{"compound": "FeCo₃PtNi₃", "space_group": "Pmm2", "system": "uniaxially strained by +2.4% along [010]", "method": "MACE-MPA-0 (machine-learned potential)", "E(ε) − E(0) [meV/atom]": 6.491, "axial stress under uniaxial loading (tensile positive) [GPa]": 7.239}
{"compound": "Ge₂SiC", "space_group": "P4̄m2", "system": "biaxial ε∥ = -2%, (001) plane", "method": "PET-MAD-S 1.6 (machine-learned potential)", "V/N [Å³/atom]": 16.0}
{"compound": "ordered Hf₀.₇₅Ti₀.₂₅N", "space_group": "Pm3̄m", "system": "uniaxially strained by +1% along [111]", "method": "DFT-r2SCAN", "V/N [Å³/atom]": 11.1}
{"compound": "FeCoNi₂", "space_group": "Cm", "system": "biaxial ε∥ = +2%, (001) plane", "method": "MEAM (force field)", "E(ε) − E(0) [meV/atom]": 7.627, "direction-averaged in-plane stress σip (positive for tension) [GPa]": 5.276}
{"compound": "Co₂Ni₃Si₁₀", "space_group": "Immm", "system": "uniaxially strained by +2.4% along [010]", "method": "DFT-PBEsol", "unit-cell edge length a [Å]": 3.746, "b [Å]": 5.463, "lattice parameter c [Å]": 18.72, "crystal density [g/cc]": 4.984, "mean nearest-neighbour (NN) spacing [Å]": 2.303, "shortest Si–X distance (X in the first shell) [Å]": 2.289}
{"compound": "CsSnBr₂I", "space_group": "Amm2", "system": "uniaxially strained by +2% along [001]", "method": "DFT-PBEsol", "longest Cs bond length in the first coordination shell [Å]": 4.238, "mean transverse normal strain [%]": -0.655}
{"compound": "2H β-gallium selenide", "method": "rev-vdW-DF2", "C33 [GPa]": 34.08, "C44 [GPa]": 8.48, "Poisson's ratio νH in the Hill approximation": 0.245}
{"compound": "niobium phosphide", "space_group": "I4₁md", "method": "DFT-PBE", "remark": "without LO-TO splitting", "maximum zone-center phonon frequency (no LO-TO splitting) [1/cm]": 382, "lab value": "highest zone-centre phonon = 391 cm⁻¹ (single crystal, Raman at room temperature)"}